First-principles data

formula & space group & system & theory & computed band gap [eV] & experiment \\
\hline
cubic caesium germanium chloride & Pm-3m & - & rev-vdW-DF2 & 1.0 & - \\
NiAs-type vanadium(II) sulfide & - & - & DFT-PBE & 0.0 & - \\
vacancy-ordered double perovskite rubidium hexabromostannate(IV) & Fm-3m & - & HSE06@PBE & 2.3 & - \\
cubic SrCaF4 (strontium calcium fluoride) & Fd-3m & - & HSE06@PBE & 9.1 & - \\
Cu2O & Pn-3m & +2.4% biaxial strain in the (110) plane & DFT (LDA) & 0.6 & unstrained Cu2O (Pn-3m): band gap = 2.0 eV (bulk) \\
tetragonal InGa3Al2P6 (indium gallium aluminum phosphide) & P-4m2 & -2% biaxial strain in the (110) plane & DFT-PBEsol & 1.1 & - \\
CoAgCu2 & P4/mmm & - & DFT-PBEsol & 0.0 & - \\
cubic perovskite lead metastannate & - & - & DFT-HSE06 & 3.1 & PbSnO3 (Fd-3m): band gap = 2.8 eV (powder, UV-vis diffuse reflectance) \\
WReTe4 (tungsten rhenium telluride) & - & 2D sheet & DFT-PBE & 0.0 & - \\
rhombohedral antimony tritelluride & R-3m & -0.75% uniaxial strain along [11-20] & DFT (LDA) & 0.0 & unstrained Sb2Te3 (R-3m): band gap = 0.3 eV (300 K) \\
monoclinic RbKBi2O4 (rubidium potassium bismuth oxide) & C2 & - & HSE06@PBE & 3.1 & - \\
Ag2CuBr3 & P-3m1 & - & DFT-HSE06 & 1.7 & - \\
orthorhombic In2NP & Pmn21 & - & DFT-PBEsol & 0.0 & - \\
orthorhombic Ti2GaAl intermetallic & Pmmm & +1% biaxial strain in the (001) plane & DFT-PBEsol & 0.0 & - \\
Zr3GeO8 & Cm & - & HSEsol & 5.3 & - \\
monoclinic Sc3AlB2N6 & Cm & - & DFT (LDA) & 1.6 & - \\
trigonal silicon ditelluride & P-3m1 & - & vdW-DF-C09 & 0.0 & - \\
AuMn2CoO4 & Pmmm & - & LDA (VWN) & 0.0 & - \\
h-TiAl2 & - & +1.5% biaxial strain in the (001) plane, other dimensions held & DFT-PBE & 0.0 & - \\
c-zirconium oxide & - & - & DFT-PBEsol & 3.3 & band gap = 5.8 eV (cubic fluorite, indirect) \\
Na3As-type trisodium antimonide & - & - & DFT-HSE06 & 1.0 & band gap = 1.1 eV (hexagonal, Na3As type, n-type) \\
GeSiO4 & P-421m & - & HSE06@PBE & 4.8 & - \\
half-Heusler HfPtSn & - & - & GW (G0W0 from PBE) & 1.2 & - \\
trigonal GaAl2P3 (gallium aluminum phosphide) & P3m1 & - & PBE0@PBE & 2.9 & - \\